Simulation summary

Crystal, Symmetry, System, Theory, Remark, Magnetic moment [μB per atom], measured
MnCu₃Al₆, P3m1, "(112̄0) face, thickness t = 8.2 Å", HSE12s, -, 0.37, -
W2Cr4GeSi, P4/mmm, -, DFT-HSE06, -, 0.54, -
Au2FeCoF12, P-1, -, LDA+U, -, 0.56, -
TaCo2Al, Fm-3m, -, DFT-PBEsol, -, 0.49, saturation moment per atom 0.375 μB
FeRh₂Pt, I4̄m2, "(100) face, thickness t = 3.8 Å", vdW-DF-C09, -, 1.06, -
rock-salt CoO, -, -, WC, -, 1.29, -
VMnAl2, F-43m, "(110) surface, 4.1 Å film", r2SCAN+rVV10, doubtful, 0.51, -
MnPd₄Cu₄, I4/mmm, -, OFR2, -, 0.49, -
half-Heusler MnPtSn, F-43m, -, DFT-r2SCAN, -, 1.28, saturation moment per atom 1.14 μB (C1b)
VGeO4, I41md, "(110) surface, 6.6 Å film", DFT-HSE06, -, 0.17, -
LaTaGe, -, "(100) film, approximately 8 Å thick, indexed in the ordered unit cell, with Ce on the outermost La sites", HISS, -, 0.22, -
FePd₈Cu₂, C2/m, -, N12, -, 0.45, -